Computed values

When monoclinic CoPd$_{2}$NiGe$_{4}$ (Pm, no. 6) (ε$_{biax}$ = -1% in the (001) plane) is calculated with PBEsol, the N(E) within ~0.2 eV of E$_{F}$ is 0.320 states/eV per atom, the strain energy E$_{s}$ is 2.124 meV atom⁻¹ and the mean biaxial stress (tension positive) is -2.263 GPa.

When trigonal Na$_{2}$PO$_{8}$I (P3, no. 143) is calculated with PBEsol, the theoretical density is 1.601 g/cm3 and the a is 6.114 Å.

When monoclinic ScCu$_{3}$In$_{2}$O$_{6}$ (C2/m, no. 12) is calculated with MACE-MPA-0 (machine-learned potential), the atomic volume is 14.0 Å³ per atom.

When hexagonal-diamond Ge (P63/mmc) is calculated with PBE (remark: doubtful), the single-crystal elastic constant C44 is 36.43 GPa, the Hill-averaged Poisson ratio is 0.206, the empirical-model Hv is 6.502 GPa, the v$_{L}$ (polycrystal) is 4.796 km s⁻¹, the v$_{t}$ (polycrystal) is 2.919 km s⁻¹ and the elastic-constant Debye temperature T$_{D}$ is 333.4 K. In the lab, Ge (Fd-3m) shows a Poisson's ratio of 0.207 (isotropic average of measured elastic constants), a longitudinal speed of sound of 5.41 km/s and a transverse speed of sound of 3.18 km/s (298 K, quasi-isotropic). In the lab, Ge (diamond, Fd-3m) shows a Knoop hardness of 800 kgf/mm² (298 K) and a Debye temperature of 374 K (300 K).

We ran LDA on cubic AgCu$_{2}$In (F-43m, no. 216) and found that its ΔH$_{f}$ is 0.07 eV atom⁻¹.

We ran rev-vdW-DF2 on HfTaSSe3 (P3m1) and found that its atomic volume is 22.6 Å³ per atom.

When full-Heusler FeCo$_{2}$In (under 6 GPa) is calculated with PBEsol, the a is 5.824 Å, the theoretical density is 9.702 g/cm3, the mean nearest-neighbour distance is 2.522 Å, the shortest In nearest-neighbour distance is 2.522 Å, the longest In–neighbour distance in the first coordination sphere is 2.522 Å and the volume change is -2.963 %. In experiments on FeCo2In (Fm-3m) at ambient pressure, a = 5.716 Å (diffraction).

We ran revPBE on W5MoN6 (P-6m2) (+0.5% biaxial strain in the (0001) plane) and found that its N(E) within ~0.4 eV of E$_{F}$ is 0.545 states/eV per atom.

We ran PBE on hexagonal ordered Ba$_{0.5}$Sr$_{0.5}$MnO$_{3}$ (P-6m2, no. 187) (ferromagnetic) and found that its ΔH$_{f}$ is -2.25 eV atom⁻¹.

We ran PBEsol on anatase-type tin(IV) oxide and found that its single-crystal elastic constant C33 is 198.7 GPa, its single-crystal elastic constant C44 is 36.66 GPa, its Hill-averaged Poisson ratio is 0.353, its v$_{L}$ (polycrystal) is 6.008 km s⁻¹, its v$_{t}$ (polycrystal) is 2.865 km s⁻¹ and its elastic-constant Debye temperature T$_{D}$ is 400.1 K. As measured, SnO2 (P42/mnm) has a Poisson's ratio of 0.29 (single crystal, Voigt-Reuss-Hill average of ultrasonic elastic constants), a longitudinal speed of sound of 7.046 km/s (single crystal, Voigt-Reuss-Hill average of ultrasonic elastic constants) and a Debye temperature of 570 K. As measured, SnO2 (rutile, P42/mnm) has a transverse speed of sound of 3.84 km/s.

When PdBr2 (C2/c) is calculated with PBE+D3(BJ), the wavenumber of the lowest-lying optical phonon at the Brillouin zone centre (negative if imaginary) is 30.10 cm⁻¹.

When rhombohedral Al4C3 (R-3m) (+4.5% biaxial strain in the (11-20) plane) is calculated with MACE-MPA-0+D3(BJ) (machine-learned potential), the strain energy E$_{s}$ is 42.92 meV atom⁻¹ and the mean biaxial stress (tension positive) is 12.80 GPa.

We ran r2SCAN on ScCu (Pm-3m) (on the lattice of ScAg) and found that its N(E) within ~0.2 eV of E$_{F}$ is 0.734 states/eV per atom, its Fermi velocity averaged over the Fermi surface is 4.992 10⁵ m/s, its Voigt–Reuss–Hill shear modulus is 28.73 GPa, its Young's modulus (Voigt–Reuss–Hill average) is 71.19 GPa, its single-crystal elastic constant C11 is 79.46 GPa and its single-crystal elastic constant C12 is 28.45 GPa.

When W2MoO9 (P-3m1) is calculated with PBEsol (remark: without LO-TO splitting), the highest phonon wavenumber at q = 0 (without LO–TO splitting) is 1033 cm⁻¹.

When monoclinic Mn$_{2}$ZnS$_{3}$ (C2/m, no. 12) (C2/m ordered phase) is calculated with HSE03 (remark: not the ground state), the net spin moment is 1.67 μB per atom.

We ran TASK on wurtzite gallium monophosphide (+1% [1-100] uniaxial strain) and found that its harmonic mean of the directional hole effective masses is 0.330 m_0. Measurements on unstrained GaP (cubic, F-43m) find a hole mass of 0.6 m_e.

We ran LDA on tetragonal ordered NiSi$_{0.25}$Ge$_{0.75}$ (I4mm, no. 107) and found that its calculated band gap E$_{g}$ is 0.00 eV.

We ran r²SCAN+SOC on monoclinic IrPd$_{2}$Ni$_{5}$Si$_{8}$ (Pm, no. 6) (+1.5% [100] uniaxial strain) and found that its N(E) within ~0.4 eV of E$_{F}$ is 0.291 states/eV per atom.

When tetragonal ordered ZnS$_{0.5}$Se$_{0.5}$ (P-4m2, no. 115) is calculated with PET-OMat-S (machine-learned potential), the atomic volume is 21.9 Å³ per atom.

We ran EAM (force field) on cubic cobalt metal (Im-3m, no. 229) (remark: doubtful: the cell is unstable against strain in DFT) and found that its bulk modulus K is 203 GPa. In the lab, Co (P63/mmc) shows a bulk modulus of 185 GPa (compressibility).

When spinel MgRh2O4 (Fd-3m) (+2% biaxial strain in the (111) plane) is calculated with PBEsol, the mean biaxial stress (tension positive) is 5.042 GPa.

When K8Te3Se (Pm-3m) is calculated with PBEsol (remark: doubtful), the harmonic mean of the directional hole effective masses is 2.405 m_0.

We ran MACE-MPA-0+D3(BJ) (machine-learned potential) on orthorhombic Ti$_{3}$GeO$_{8}$ (Cmmm, no. 65) and found that its atomic volume is 10.2 Å³ per atom.

We ran PBEsol on NaBiS2 (Cccm) and found that its Voigt–Reuss–Hill shear modulus is 28.83 GPa, its Young's modulus (Voigt–Reuss–Hill average) is 72.06 GPa, its maximum zone-centre phonon frequency ω$_{max}$ of the modelled cell is 262.1 cm⁻¹ and its configurational energy (I41/amd ordering taken as zero) is -9.469 meV atom⁻¹.